wurtzite ZnO (P6_3mc) by BLYP → calculated smallest valence-to-conduction band gap at the same k-point 0.925 eV [measured: band gap 3.3 eV (hexagonal)]
AlGa7P3As5 (Pm), (001) in-plane biaxial strain of +1% by HSE06@PBE → calculated smallest valence-to-conduction band gap at the same k-point 1.650 eV
SnTiPb2O6 (P4/mmm), under 4 GPa by PBEsol → calculated smallest valence-to-conduction band gap at the same k-point 2.354 eV
Mg5CdO6 (Cm) by HSE06 → calculated smallest valence-to-conduction band gap at the same k-point 3.911 eV
cristobalite-like BPO4, +1% strain along the [100] axis, no transverse cell relaxation by GW (G0W0 from PBEsol) → calculated smallest valence-to-conduction band gap at the same k-point 10.76 eV
VTaK2O6 (Amm2) by PBEsol → calculated smallest valence-to-conduction band gap at the same k-point 2.349 eV
NbZnLaSrO6 (F-43m) by PBEsol+U → calculated smallest valence-to-conduction band gap at the same k-point 3.135 eV
Sn4ZrS10 (P-3m1), (0001) in-plane biaxial strain of -0.8% by LDA (VWN) → calculated smallest valence-to-conduction band gap at the same k-point 1.250 eV
Li6NBr3 (I4/m), -1.5% uniaxial strain parallel to [100] by HSE06@PBE → calculated smallest valence-to-conduction band gap at the same k-point 3.513 eV
GeSi3O8 (Pmmm), -0.5% uniaxial strain parallel to [001] by RPBE → calculated smallest valence-to-conduction band gap at the same k-point 4.028 eV
Zn2As3I (C2/c) by PBEsol+D3 → calculated smallest valence-to-conduction band gap at the same k-point 1.123 eV
HgCdSSe (P3m1) by HSE06 → calculated smallest valence-to-conduction band gap at the same k-point 0.718 eV
zinc blende AlP (F-43m), same cell size and shape as GaP by GW (G0W0 from LDA) → calculated smallest valence-to-conduction band gap at the same k-point 4.367 eV [measured: unstrained AlP (cubic, F-43m): smallest direct gap 3.6 eV (4.2 K, at Γ point)]
Hf2SrPbO6 (Pmm2) by PBE → calculated smallest valence-to-conduction band gap at the same k-point 3.366 eV
Zn2SnMgO4 (Cm), +4.5% uniaxial strain parallel to [001] by GLLB-SC → calculated smallest valence-to-conduction band gap at the same k-point 3.066 eV
BiBa2SbO6 (Fm-3m), (001) in-plane biaxial strain of -1.2% by PBE → calculated smallest valence-to-conduction band gap at the same k-point 2.770 eV
SnGeSi4N8 (Pm) by PBEsol → calculated smallest valence-to-conduction band gap at the same k-point 2.711 eV
B4 MgO, (11-20) in-plane biaxial strain of +1.5% by HSE06 → calculated smallest valence-to-conduction band gap at the same k-point 5.062 eV [measured: unstrained MgO (Fm-3m): band gap 7.8 eV]
NbLi2PO6 (R3) by HSE06@PBE → calculated smallest valence-to-conduction band gap at the same k-point 5.386 eV
LaLuTa2O8 (C2), -3.6% biaxial strain in the (100) plane, other dimensions held by HSE06@PBE → calculated smallest valence-to-conduction band gap at the same k-point 5.978 eV
MgBe2P2 (P-3m1), on the lattice of MgBe2As2 by GW (G0W0 from PBE) → calculated smallest valence-to-conduction band gap at the same k-point 3.503 eV
Na2GeO3 (Cmc2_1) by r²SCAN0 → calculated smallest valence-to-conduction band gap at the same k-point 6.217 eV
ZrAsBr, ultrathin sheet, +2.4% in-plane uniaxial strain perpendicular to the shortest lattice vector by PBE0@PBE → calculated smallest valence-to-conduction band gap at the same k-point 3.086 eV
Mo4Se5Te3 (Pm) by HSE06@PBE → calculated smallest valence-to-conduction band gap at the same k-point 1.261 eV